First-principles data

HSE06 with spin-orbit coupling run on CsMgBi (P213) finished: theoretical energy band gap = 0.4 eV
HSE run on ordered GeSe0.5S0.5 (Pmc21) finished: theoretical energy band gap = 1.6 eV [measured: GeSe0.5S0.5 (alloy, Pnma): band gap = 1.38 eV (polarised absorption and photoreflectance)]
HSE run on LaZnAlP2O (P63mc) finished: theoretical energy band gap = 2.2 eV
HSE run on MgZn4InAlO8 (R3m) finished: theoretical energy band gap = 2.8 eV
HSE run on ordered Hg0.25Cd0.5Zn0.25Sb (Pc) finished: theoretical energy band gap = 0.3 eV
HSE run on CsBiS2 (C2/c) finished: theoretical energy band gap = 2.7 eV [measured: CsBiS2 (β, CsSbS2 type, P21/c): band gap = 1.43 eV]
r2SCANh run on Na2Zn4W4SiO16F6 (C2/m), NSP calculation finished: theoretical energy band gap = 4.4 eV
r²SCAN run on Sr8Zr2Ta19Fe14Co7Sn5Sb16S8 (Imm2) finished: theoretical energy band gap = 0.3 eV
GW (G0W0 from r2SCAN) run on V2O5 (vanadium pentoxide) (Ama2) finished: theoretical energy band gap = 2.9 eV [measured: V2O5 (Pmmn): band gap = 2.3 eV]
HSE06+D3 run on ordered KTe0.5Se0.5 (Pnma) finished: theoretical energy band gap = 2.2 eV
HSE run on Sr2Ca2Dy2NiAl2O11 (C2/m) (remark: 4f levels left out) finished: theoretical energy band gap = 3.2 eV
HSE run on Tl2AlTa2VO10 (Pna21) finished: theoretical energy band gap = 3.6 eV